DFT results

## Al2 Nb1 Ni1 (I4/mmm)
DFT (PBE) results
near-Fermi-level density of states (DOS, window half-width ≈ 0.2 eV): 0.839 states/eV per atom
Fermi velocity averaged over the Fermi surface: 2.771 10⁵ m/s

## Ba2 Co1 O6 W1 (Fm-3m)
DFT (PBE) results
near-Fermi-level density of states (DOS, window half-width ≈ 0.2 eV): 0.474 states/eV per atom
spin polarization around the Fermi energy: -100 %
largest local magnetic moment (spin contribution): 2.685 μB
expt.: ordered moment = 2 μB (cubic double perovskite, rock-salt ordered, powder, for Co, 2 K, neutron diffraction)

## C2 N2 Ti3 V1 (R-3m), under uniaxial strain of +1.6% in the [0001] direction
r2SCAN meta-GGA results
near-Fermi-level density of states (DOS, window half-width ≈ 0.2 eV): 0.395 states/eV per atom

## Ag (I4/mmm)
DFT (PBEsol) results
near-Fermi-level density of states (DOS, window half-width ≈ 0.2 eV): 0.283 states/eV per atom
Fermi velocity averaged over the Fermi surface: 13.84 10⁵ m/s

## Ge2 Ni3 Pt1 Si2 (Pm), (001) biaxial strain, ε = +4.5%
DFT (PBEsol) results
near-Fermi-level density of states (DOS, window half-width ≈ 0.2 eV): 0.288 states/eV per atom
energy difference ΔE with respect to the unstrained lattice: 36.76 meV/atom
mean in-plane stress σ_∥ (positive = tensile): 9.172 GPa

## MnCoS (F-43m), at 6 GPa
DFT-LDA results
near-Fermi-level density of states (DOS, window half-width ≈ 0.2 eV): 0.581 states/eV per atom
Fermi velocity averaged over the Fermi surface: 2.632 10⁵ m/s
spin polarization around the Fermi energy: 97.23 %
largest local magnetic moment (spin contribution): 3.015 μB

## Co1 Ni1 Pd2 (Cm)
LDA (VWN) results
near-Fermi-level density of states (DOS, window half-width ≈ 0.2 eV): 1.168 states/eV per atom
Fermi velocity averaged over the Fermi surface: 2.674 10⁵ m/s
spin polarization around the Fermi energy: -72.46 %
largest local magnetic moment (spin contribution): 1.913 μB

## Ag1 La1 Zn1 (P-6m2), under uniaxial strain of +2% in the [11-20] direction
DFT (PBE) results
near-Fermi-level density of states (DOS, window half-width ≈ 0.2 eV): 0.750 states/eV per atom
energy difference ΔE with respect to the unstrained lattice: 1.663 meV/atom
longitudinal stress in uniaxial tension (+) or compression (−): 1.285 GPa

## As1 Er1 La1 P1 (R3m), uniaxial [0001] strain of +1.5%, laterally clamped
DFT (PBE) results
remark: doubtful
near-Fermi-level density of states (DOS, window half-width ≈ 0.2 eV): 0.898 states/eV per atom
spin polarization around the Fermi energy: -65.80 %

## Sr2HfMoN4 (C2/m)
DFT (PBEsol) results
near-Fermi-level density of states (DOS, window half-width ≈ 0.2 eV): 0.452 states/eV per atom

## CoPtNi2Si4 (Pm), +1% uniaxial strain along [001]
r2SCAN meta-GGA results
near-Fermi-level density of states (DOS, window half-width ≈ 0.2 eV): 0.264 states/eV per atom
energy difference ΔE with respect to the unstrained lattice: 0.800 meV/atom
longitudinal stress in uniaxial tension (+) or compression (−): 2.106 GPa

## TiPtSe4 (C2/m)
r2SCAN meta-GGA results
remark: doubtful
near-Fermi-level density of states (DOS, window half-width ≈ 0.2 eV): 0.178 states/eV per atom

## Mg2Pb (Fm-3m), +2% uniaxial strain along [110], other dimensions held
DFT (PBE) results
near-Fermi-level density of states (DOS, window half-width ≈ 0.2 eV): 0.108 states/eV per atom
energy difference ΔE with respect to the unstrained lattice: 2.449 meV/atom
longitudinal stress in uniaxial tension (+) or compression (−): 1.163 GPa

## C2 Si1 Ta1 (P63mc), at the lattice parameters of TiSiC2
AM05 results
near-Fermi-level density of states (DOS, window half-width ≈ 0.2 eV): 0.306 states/eV per atom

## Te2 Zr1 (P-3m1), at the lattice parameters of TiTe2
DFT-LDA results
near-Fermi-level density of states (DOS, window half-width ≈ 0.2 eV): 0.419 states/eV per atom
Fermi velocity averaged over the Fermi surface: 5.685 10⁵ m/s

## HfTa3Si4 (Pmm2)
DFT (PBE) results
near-Fermi-level density of states (DOS, window half-width ≈ 0.2 eV): 0.445 states/eV per atom